DFT results

1. chalcopyrite CdGeP2 in I-42d, Pt substituting for Cd, 1 in 10: r²SCAN+rVV10 (remark: doubtful) theoretical widest gap near the Fermi level 0.529 eV; vs experimental value: undoped CdGeP2 (I-42d): band gap 1.8 eV
2. MgO₇Si₂Zr in C2, #5, V_Si⁰, cell size N_atoms = 33: PBE0 (remark: doubtful) theoretical widest gap near the Fermi level 3.270 eV
3. Ga₂Ge₃N₈Zn₃ in P-4, #81, V_Ga⁰ (site 2 of 2), cell size N_atoms = 32: DFT-r2SCAN theoretical widest gap near the Fermi level 1.191 eV, theoretical gap between filled and empty levels 0.000 eV
4. Bi₂IInS₄ in C2/m, #12, As_S (next to 1 Bi and 2 In), substitution level 1/24: DD-PBE0 theoretical widest gap near the Fermi level 0.961 eV, theoretical gap between filled and empty levels 0.770 eV, net spin moment of the cell 1 μB, largest spin moment on one atom 0.297 μB
5. InSnI3 in Cmcm: HSE12s theoretical widest gap near the Fermi level 2.050 eV, theoretical gap between filled and empty levels 2.050 eV
6. Na₂PdS₂ in Cmc2₁, #36, Se_S (5-fold site), substitution level 1/20: DFT-HSE06 theoretical widest gap near the Fermi level 2.021 eV, theoretical gap between filled and empty levels 2.021 eV
7. Pb4S3Te in Amm2, I substituting for Te, 1 in 4: DFT-HSE06 theoretical widest gap near the Fermi level 0.511 eV, theoretical gap between filled and empty levels 0.000 eV
8. Bi₂CuKS₄ in P2₁, #4: DFT-HSE06 theoretical widest gap near the Fermi level 1.585 eV, theoretical gap between filled and empty levels 1.585 eV
9. CdMg₂S₆Zn₃ in Cm, #8, V_S⁰ (next to 3 Mg and 1 Zn), cell size N_atoms = 48: DFT-HSE06 theoretical widest gap near the Fermi level 2.804 eV, theoretical gap between filled and empty levels 2.804 eV
10. barium dibromide (BaBr₂) in P31m, #157: CAM-B3LYP theoretical widest gap near the Fermi level 7.994 eV, theoretical gap between filled and empty levels 7.994 eV
11. MnO₆Sr₂Zr in Fm-3m, #225, F_O, substitution level 1/24: DFT-HSE06 (remark: not the ground state; doubtful) theoretical widest gap near the Fermi level 1.746 eV
12. BiLaNi in F-43m, #216: DSH theoretical widest gap near the Fermi level 0.287 eV, theoretical gap between filled and empty levels 0.287 eV
13. KInP in C2/m, Na substituting for K, 1 in 12: DD-r²SCANH theoretical widest gap near the Fermi level 1.461 eV, theoretical gap between filled and empty levels 1.461 eV
14. RhScTe in F-43m, #216: SG4 theoretical widest gap near the Fermi level 0.401 eV, theoretical gap between filled and empty levels 0.401 eV
15. double perovskite La₂LiO₆Re, V_Re⁰, cell size N_atoms = 40: DFT-r2SCAN theoretical widest gap near the Fermi level 1.685 eV, theoretical gap between filled and empty levels 0.000 eV
16. CdPb₄Se₂Te₃ in Cm, #8, S_Se (next to 3 Cd and 3 Pb), substitution level 1/6: TPSSh theoretical widest gap near the Fermi level 0.966 eV, theoretical gap between filled and empty levels 0.966 eV
17. CsK₂O₈P₂Sc in P-3m1, #164, Pᵢ⁰, cell size N_atoms = 28: DFT-r2SCAN theoretical widest gap near the Fermi level 1.373 eV, theoretical gap between filled and empty levels 1.373 eV
18. Cs4Rb2SbBi in P-6m2, K substituting for Cs (next to 1 Bi, 4 Cs, 3 Rb and 3 Sb), 1 in 16: DFT-HSE06 theoretical widest gap near the Fermi level 0.448 eV, theoretical gap between filled and empty levels 0.448 eV
19. F₆PdZn in R-3, #148, Cd_Zn, substitution level 1/4: DD-RSH-CAM theoretical widest gap near the Fermi level 6.376 eV, theoretical gap between filled and empty levels 6.376 eV
20. S₈Sn₃Ti in P3m1, #156, P_S (site 6 of 8), substitution level 1/24: HSE06+D3(BJ) (remark: doubtful: the k-mesh, or the interpolation on it, may be too coarse) theoretical widest gap near the Fermi level 1.149 eV, net spin moment of the cell 0.000 μB, largest spin moment on one atom 0.000 μB
21. Ba4O3 in P-43m, Se substituting for O, 1 in 12: DFT-HSE06 theoretical widest gap near the Fermi level 1.679 eV, theoretical gap between filled and empty levels 0.414 eV
22. K4IrO4 in C2/m, Cl substituting for O, 1 in 16: DFT-r2SCAN theoretical widest gap near the Fermi level 0.727 eV, theoretical gap between filled and empty levels 0.727 eV
23. GeSi₅ in P6₃mc, #186, Ge_Si⁰ (site 2 of 5), cell size N_atoms = 48: DFT-HSE06 theoretical widest gap near the Fermi level 0.933 eV, theoretical gap between filled and empty levels 0.933 eV
24. copper zinc tin sulphide (Cu₂ZnSnS₄) in I-4, #82, Bi_S, substitution level 1/16: DFT-HSE06 theoretical widest gap near the Fermi level 0.249 eV, theoretical gap between filled and empty levels 0.000 eV
25. BaO₆PbSn₂ in Pmm2, #25, V_O⁰ (site 4 of 4), cell size N_atoms = 40: DFT-HSE06 (remark: doubtful) theoretical widest gap near the Fermi level 1.412 eV
26. magnesium metasilicate post-perovskite, Ca_Mg, substitution level 1/12: DFT-HSE06 theoretical widest gap near the Fermi level 6.951 eV, theoretical gap between filled and empty levels 6.951 eV; vs experimental value: undoped MgSiO3 (enstatite, Pbca): band gap 8.8 eV (300 K, normal-incidence specular reflectance)
27. Cl₄FePd in I-4, #82, V_Pd⁰, cell size N_atoms = 24: B3PW91 theoretical widest gap near the Fermi level 0.764 eV, theoretical gap between filled and empty levels 0.764 eV, net spin moment of the cell 18 μB, largest spin moment on one atom 3.876 μB
28. AuP₅Sr₈ in I-4, #82, O_P (site 2 of 2), substitution level 1/10: DFT-HSE06 theoretical widest gap near the Fermi level 0.904 eV, theoretical gap between filled and empty levels 0.406 eV, net spin moment of the cell 1 μB, largest spin moment on one atom 0.048 μB
29. Cl₂F₂RbSc in P4/mmm, #123, V_Cl⁰, cell size N_atoms = 24: evGW@r²SCAN theoretical widest gap near the Fermi level 5.103 eV, theoretical gap between filled and empty levels 3.600 eV
30. Cs3KAu2P2 in Pm: DFT-PBEsol theoretical widest gap near the Fermi level 0.681 eV, theoretical gap between filled and empty levels 0.681 eV
31. ordered BeSn₀.₅Ge₀.₅P₂ in I-4, #82: DFT (LDA) theoretical widest gap near the Fermi level 0.818 eV, theoretical gap between filled and empty levels 0.818 eV
32. GaO₆ScZn₃ in R3m, #160, V_O⁰ (site 1 of 6), cell size N_atoms = 33: HSE12 theoretical widest gap near the Fermi level 3.306 eV, theoretical gap between filled and empty levels 3.306 eV